DFT results

r2SCAN gives Cr2GaGe [P4/nmm, no. 129] a volume of 15 Å³ per atom. r²SCAN+rVV10 gives NbSe [C2/m, no. 12] a volume of 19 Å³ per atom. r2SCAN gives ScIr2 [R32] (no spin) a volume of 17 Å³ per atom. Experiment gives ScIr2 (Fd-3m) a volume of 16.53 Å³/atom (diffraction). r2SCAN predicts that La5Ti4N10 [I4/mmm, no. 139] has a volume of 15 Å³ per atom. r²SCAN+rVV10 gives Mo2Sb3P2 [P-1, no. 2] a volume of 22 Å³ per atom. r²SCAN+rVV10 predicts that NiAu4S3 [P2] has a volume of 20 Å³ per atom. r²SCAN+rVV10 predicts that Heusler Co2MnSi [Fm-3m, no. 225] has a volume of 11 Å³ per atom. Experiment gives it a volume of 11.09 Å³/atom (diffraction). r2SCAN predicts that Sr4CuO5 [R-3m] has a volume of 17 Å³ per atom. HSE06 predicts that ZnGaAsS [R3m] has a volume of 22 Å³ per atom. r²SCAN+rVV10 gives Bi2GaSnTe6 [P-1, no. 2] a volume of 34 Å³ per atom. r²SCAN+rVV10 gives Hf2VMn3 [P6_3/mmc, no. 194] a volume of 15 Å³ per atom. r²SCAN+rVV10 predicts that ScInHfS5 [R-3m] has a volume of 23 Å³ per atom. r²SCANh predicts that RbTlGe2Te3 [P2_13, no. 198] has a volume of 37 Å³ per atom. r2SCAN predicts that SrIn2 [P6_3/mmc, no. 194] has a volume of 30 Å³ per atom. r2SCAN gives Sm2Au9Al14 [I4/mmm, no. 139] a volume of 19 Å³ per atom. r2SCAN predicts that Mg [Fm-3m] has a volume of 23 Å³ per atom. Measurements on Mg (P63/mmc) find a volume of 23.79 Å³/atom (diffraction).